DFT results

CdTiBr6 (space group R-3) by HSE06 -> calculated bandgap 2.1 eV
MgHgCdSe3 (space group P3m1), at the lattice parameters of MgHgCdS3 by PBEsol -> calculated bandgap 0.4 eV
CuSiF6 (space group P-31c) by PBEsol -> calculated bandgap 0.0 eV
Ni5Sn (space group Cmmm) by LDA -> calculated bandgap 0.0 eV
Y7In2Se3 (space group C2/m), under biaxial strain of +1.5% in the (001) plane by r²SCAN -> calculated bandgap 0.0 eV
FrK2AgAu2P2 (space group C2/m) by r2SCAN0 -> calculated bandgap 2.3 eV
chalcopyrite AgGaTe2, uniaxial strain ε = +1% along [110] by PBEsol -> calculated bandgap 0.3 eV; vs expt.: unstrained AgGaTe2 (I-42d): band gap 1.32 eV
Mg4NiRhRu2Sb4 (space group I222) by HSE06 -> calculated bandgap 0.0 eV
Nb3TeI7 (space group P3m1), +0.8% uniaxial strain along [11-20] by HSE06+D3(BJ) -> calculated bandgap 1.2 eV
Zr4Ni4Si3Ge (space group Pm) by HSE06 -> calculated bandgap 0.0 eV
MnRu2In3 (space group P4/mmm) by r²SCAN -> calculated bandgap 0.0 eV
Hf2SnO (space group Fdd2) by HSE06 -> calculated bandgap 0.0 eV
Zn4S2SeTe (space group Ama2) by PBEsol (remark: doubtful: it relaxed to a cell whose proportions differ from the given one's by over 8%) -> calculated bandgap 0.6 eV
Rb4F3Br (space group Pmmm), at the lattice parameters of Cs4F3Br by PBEsol0 -> calculated bandgap 6.0 eV
TiZrSe2Te2 (space group C2/m), at the lattice parameters of HfZrSe2Te2 by r2SCAN+D3(BJ) -> calculated bandgap 0.0 eV
Mg2PtPd3 (space group Cmmm), under biaxial strain of +1.5% in the (001) plane by HSE12s -> calculated bandgap 0.0 eV